| compound | symmetry | system | expt. | theory | remark | result |
|---|---|---|---|---|---|---|
| RuO2 | #141 | - | - | r2SCAN+rVV10 | - | electronic density of states near the Fermi level (within about 0.2 eV) 0.617 states/eV per atom |
| cubic InN | - | - | InN (P63mc): nanoindentation hardness 8.8 GPa (295 K, nanoindentation on the basal faces) | GFN1-xTB (tight binding) | - | Voigt–Reuss–Hill shear modulus 30.52 GPa; E_Hill 80.94 GPa; E − EWZ -9.39 meV atom⁻¹; Poisson's ratio from the Hill-averaged bulk and shear moduli 0.326; theoretical Vickers hardness (Hv, empirical model) 4.608 GPa; vL (polycrystal) 4.388 km s⁻¹ |
| Cs2HgF4 | #139 | at 2 GPa | - | r2SCAN | - | electron effective mass m* 0.59 m₀ |
| marcasite-type FeSe2 | #58 | - | - | PBEsol | doubtful: the gap is so narrow that the bands may be inverted | directionally averaged hole effective mass (harmonic mean) 0.795 m₀ |
| trigonal Te | P3121 | - | C33 71 GPa (single crystal), C44 31 GPa, Poisson's ratio 0.33 (hexagonal), longitudinal speed of sound 2610 m/s (hexagonal, 293 K), transverse speed of sound 1.41 km/s (polycrystal, 98% dense, ultrasonic pulse-echo), Debye temperature 153 K (low-temperature value) | r2SCAN+D3(BJ)-ATM | - | C33 68.53 GPa; C44 30.19 GPa; Poisson's ratio from the Hill-averaged bulk and shear moduli 0.218; vL (polycrystal) 2.582 km s⁻¹; polycrystalline transverse sound velocity 1.550 km s⁻¹; Debye temperature from elastic constants 156.5 K |
| MgCdZn2S4 | #156 | -1% uniaxial strain along [0001] | - | PBEsol | doubtful: the cell isn't fully relaxed | directionally averaged hole effective mass (harmonic mean) 0.475 m₀; energy difference ΔE with respect to the unstrained lattice 0.590 meV atom⁻¹; uniaxial stress (+ tensile, − compressive) -0.921 GPa |
| KZnP | #194 | -1% biaxial strain in the (0001) plane | - | PET-OMat-S+D3(BJ) (machine-learned potential) | - | lowest q = 0 optical phonon frequency ν_opt (minus sign if imaginary) 60.40 1/cm |
| CrN | P63mc | - | - | PBE | - | electronic density of states near the Fermi level (within about 0.4 eV) 0.625 states/eV per atom |
| ScBi2FeO6 | #146 | +2% biaxial strain in the (0001) plane, other dimensions held | - | HSE06 | - | computed bandgap energy 3.31 eV |
| β-brass (CuZn) | #221 | - | formation enthalpy -23.45 kJ/mol (β′, 298 K) | WC | - | heat of formation -0.09 eV/atom |
| CuAu-ordered GaAlN2 | #115 | - | - | PET-MAD-S 1.6 (machine-learned potential) | - | volume per atom 10.9 Å3/atom |
| CdSiAs2 | #156 | - | CdSiAs2 (chalcopyrite, I-42d): density 5.12 g/cm³ (298 K, X-ray) | LDA | - | density 5.125 g/cc; mean distance to the closest neighbouring atom 2.389 angstrom; a 4.005 angstrom; lattice parameter c 6.773 angstrom; mean bond length between the Cd site and its 4 nearest neighbours 2.533 angstrom |
| ZB InAs | - | -0.75% uniaxial strain along [111] | unstrained InAs (zincblende, F-43m): a = 6.04 Å (293 K), density 5.667 g/cm³ | PBE | - | a 6.181 angstrom; density 5.338 g/cc; mean distance to the closest neighbouring atom 2.671 angstrom; minimum distance from As to its nearest neighbors 2.671 angstrom; longest As bond length in the first coordination shell 2.678 angstrom; strain averaged over the two transverse directions 0.181 % |
| In3AlGa2P6 | P31m | +2% biaxial strain in the (0001) plane | - | GFN1-xTB (tight binding) | - | energy difference ΔE with respect to the unstrained lattice 8.049 meV atom⁻¹; mean in-plane stress (negative in compression) 2.621 GPa |
| Ga4TeSe3 | #156 | - | - | PBE+D3(BJ) | - | electron effective mass m* 0.08 m₀ |
| CrS2 | #227 | spins ferromagnetic | - | r2SCAN | - | electronic density of states near the Fermi level (within about 0.4 eV) 0.525 states/eV per atom; degree of spin polarisation around EF 69.73 %; maximum spin magnetic moment on a single atom 2.499 Bohr magnetons |
| RuFeTe4 | #10 | +1% uniaxial strain along [010] | - | MACE-MPA-0 (machine-learned potential) | - | energy difference ΔE with respect to the unstrained lattice 1.062 meV atom⁻¹; uniaxial stress (+ tensile, − compressive) 1.525 GPa |
| CsRbSnBrI5 | #44 | - | - | PBEsol | - | volume per atom 41.3 Å3/atom |
| CsTlPtCl3Br3 | #160 | - | - | r2SCAN | doubtful | directionally averaged hole effective mass (harmonic mean) 1.548 m₀ |
| GaAl | #12 | +3% biaxial strain in the (001) plane, other dimensions held | - | LDA | - | ⟨vF⟩ 12.78 10⁵ m/s |
| NbC | F-43m | - | NbC (Fm-3m): Poisson's ratio 0.22 (298 K); NbC (NaCl type, Fm-3m): Debye temperature 740 K (from elastic constants) | PBEsol | - | C44 75.08 GPa; Poisson's ratio from the Hill-averaged bulk and shear moduli 0.357; vL (polycrystal) 7.025 km s⁻¹; polycrystalline transverse sound velocity 3.313 km s⁻¹; Debye temperature from elastic constants 462.6 K |
| VTiSi2 | Cmmm | -1.5% uniaxial strain along [001] | - | r2SCAN | - | longest Si bond length in the first coordination shell 2.849 angstrom; strain averaged over the two transverse directions 0.548 % |
| Ta | #229 | - | - | r2SCAN | - | electronic density of states near the Fermi level (within about 0.2 eV) 1.259 states/eV per atom; ⟨vF⟩ 6.199 10⁵ m/s |
| Se | #12 | - | Se (P21/c): volume 30.13 Å³/atom (diffraction) | r2SCAN+rVV10 | - | volume per atom 22.6 Å3/atom |